Calculated properties

## ilmenite-type ZnSnO3 (R-3)
GGA-PBEsol results
computed smallest direct gap: 1.302 eV
experiment: band gap = 3.7 eV (powder, optical absorption)

## hexagonal CeNiSn (P63/mmc)
r²SCAN results
remark: doubtful: the gap is so narrow that the bands may be crossed or inverted
computed smallest direct gap: 0.098 eV

## monoclinic Ga8Te3Se3S2 (Cm), +1.5% uniaxial strain parallel to [010]
HSE06@PBE results
computed smallest direct gap: 1.142 eV

## trigonal GaAl2N3 (P3m1), (0001) biaxial strain, ε∥ = -3%, ε⊥ = 0
LDA results
computed smallest direct gap: 3.015 eV
experiment: GaAl2N3 (alloy, P63mc): band gap = 4.87 eV (film, optical transmittance and reflectance)

## orthorhombic Na2PtO3 (Fddd), (001) biaxial strain, ε = -1%
WC results
computed smallest direct gap: 1.561 eV

## rhombohedral GeSi9 (R3m), (0001) biaxial strain, ε = -0.75%
GGA-PBE results
computed smallest direct gap: 1.442 eV

## monoclinic Zn4S3Te (Cm), external pressure of 8 GPa
HSE06@PBE results
computed smallest direct gap: 1.999 eV

## Ga2AlSb3 (P3m1)
HSE06@PBE results
computed smallest direct gap: 0.893 eV

## monoclinic GaAlO3 (C2/m), (001) biaxial strain, ε = -3%
HSE06@PBE results
computed smallest direct gap: 5.791 eV
experiment: GaAlO3 (alloy, R-3c): band gap = 6.45 eV (film, XPS energy-loss onset)

## tetragonal GeSi5 (I-4m2)
GW (G0W0@PBE) results
computed smallest direct gap: 1.117 eV

## zincblende BN, (111) biaxial strain, ε = +1.5%
GW (G0W0@PBE) results
computed smallest direct gap: 10.69 eV
experiment: BN (hexagonal (h-BN), P63/mmc): smallest direct gap = 6.4 eV (film, 300 K, photocurrent spectroscopy)

## rhombohedral LaAlO3 (R-3c), +1.6% uniaxial strain parallel to [1-100]
LDA results
computed smallest direct gap: 3.562 eV
experiment: unstrained LaAlO3 (perovskite, R-3c): band gap = 5.6 eV

## tetragonal Hf2GeSiO8 (I-4), (110) biaxial strain, ε = +3%
MS2 results
computed smallest direct gap: 4.542 eV

## trigonal Cd3HgS3Se (P3m1), +3.6% [1-100]/[11-20] shear strain
HSE06 results
computed smallest direct gap: 0.620 eV

## tetragonal BaTiO3 (P4mm)
GW (G0W0@PBE) results
computed smallest direct gap: 3.739 eV
experiment: smallest direct gap = 3.13 eV (tetragonal, single crystal, 298 K, from k^2 extrapolation, optical absorption edge)

## cubic HfO2 (Pa-3)
HSE06 results
computed smallest direct gap: 6.128 eV
experiment: HfO2 (monoclinic, P21/c): smallest direct gap = 5.61 eV (powder, 300 K, diffuse reflectance)

## WMoS4, sheet, -1% biaxial strain in its plane
PBE0@PBE results
computed smallest direct gap: 3.124 eV

## tetragonal Mg2SiO4 (I4/mmm)
HSE06 results
computed smallest direct gap: 5.929 eV
experiment: Mg2SiO4 (forsterite, Pnma): band gap = 8.4 eV (single crystal)

## K2CaH2Cl2 (P4/mmm)
HSE06@PBE results
computed smallest direct gap: 4.826 eV

## rock-salt KBr (Fm-3m), at 4 GPa
GW (G0W0@LDA) results
computed smallest direct gap: 7.339 eV
experiment: KBr (Fm-3m) at ambient pressure: band gap = 7.6 eV

## cubic WO3, -4.5% uniaxial strain parallel to [001]
GW (G0W0@PBE) results
computed smallest direct gap: 2.032 eV
experiment: unstrained WO3 (P21/c): smallest direct gap = 3.5 eV (direct optical gap, photoelectrochemical)

## W3S5Te, 2D sheet
WC results
computed smallest direct gap: 1.818 eV

## trigonal MgGeN2 (P3m1)
GW (G0W0@PBE) results
computed smallest direct gap: 1.257 eV
experiment: MgGeN2 (Pna21): band gap = 4.28 eV (film, optical transmittance)

## B3 AlP
rSCAN results
computed smallest direct gap: 3.882 eV
experiment: smallest direct gap = 3.62 eV (experimental value from Madelung's handbook)